Calculated properties

With rSCAN, we obtain for magnesium metastannate (R3c) a formation energy from the elements of -2.41 eV/atom.

Calculations on Mo2Pb3Sb (Fmm2) with r2SCAN yield a formation energy from the elements of 0.28 eV/atom.

With PET-MAD-S 1.6 (machine-learned potential), we obtain for In3P2Sb (Imm2) a formation energy from the elements of -0.30 eV/atom.

With RPA@r2SCAN, we obtain for ScRhNiZn (F-43m) a formation energy from the elements of -0.61 eV/atom.

With vdW-DF3-opt2, we obtain for Ba2GeAl (R3m) a formation energy from the elements of -0.41 eV/atom.

With r2SCAN+SOC, we obtain for Al2Cu2HfPd2Zr (P-4m2) a formation energy from the elements of -0.62 eV/atom.

With HSE06, we obtain for PdCu2Ga (P4/mmm) a formation energy from the elements of -0.38 eV/atom.

Calculations on SrAl2S2Se2 (Cccm) with PBEsol+D3(BJ) yield a formation energy from the elements of -1.46 eV/atom.

Calculations on germanium(IV) oxide (I41/amd) with r2SCAN yield a formation energy from the elements of -1.74 eV/atom. When GeO2 (phase not stated) is measured, the formation enthalpy is -138.7 kcal/mol, or -2.005 eV/atom (crystalline).

With optB88-vdW, we obtain for Ge2S5SbSc (Cm) a formation energy from the elements of -0.88 eV/atom.

With HSE06, we obtain for BOTi4 (P2/m) a formation energy from the elements of -1.13 eV/atom.

With TPSS, we obtain for CdHgSe2 (R3m) (remark: doubtful: it includes the strain energy of another functional's geometry) a formation energy from the elements of -0.16 eV/atom.

With PBEsol, we obtain for GaSrY (P4/nmm) a formation energy from the elements of -0.37 eV/atom.

Calculations on Cd3Se3TeZn (P3m1) with r2SCAN-L yield a formation energy from the elements of -0.67 eV/atom.

With LAK, we obtain for RbCdIrBr6 (P312) (remark: doubtful: it includes the strain energy of another functional's geometry) a formation energy from the elements of -1.15 eV/atom.

With r2SCAN, we obtain for Cu3Fe2InS6 (C2) (remark: not the ground state; doubtful: it includes the strain energy of another functional's geometry) a formation energy from the elements of -0.50 eV/atom.

With RPA@r2SCAN, we obtain for BFS (R3m) a formation energy from the elements of -1.62 eV/atom.

Calculations on ordered CuS0.5Te0.5 (R3m) with r2SCAN yield a formation energy from the elements of -0.16 eV/atom.

With r2SCAN+D3(BJ), we obtain for magnesium monosulfide (P42/mnm) a formation energy from the elements of -1.69 eV/atom. In experiments on MgS (Fm-3m), the formation enthalpy is -346 kJ/mol (298.15 K).

Calculations on AsBi2Ga2In (I-4m2) with HSE06 (remark: doubtful: it includes the strain energy of another functional's geometry) yield a formation energy from the elements of -0.11 eV/atom.

Calculations on BiO4P4Sb3 (P1) with vdW-DF-cx (remark: doubtful: it includes the strain energy of another functional's geometry) yield a formation energy from the elements of -0.80 eV/atom.

With vdW-DF3-opt1, we obtain for F6InPt (C2/m) (remark: doubtful: it includes the strain energy of another functional's geometry) a formation energy from the elements of -1.78 eV/atom.

With LDA, we obtain for barium molybdate(VI) (Cmcm) (remark: doubtful: it includes the strain energy of another functional's geometry) a formation energy from the elements of -2.82 eV/atom. Experiment gives BaMoO4 (scheelite, tetragonal, I41/a) a formation enthalpy of -1550 kJ/mol (powder, 298.15 K, solution calorimetry).

With r2SCAN, we obtain for Al5As4InSb2 (P3m1) a formation energy from the elements of -0.42 eV/atom.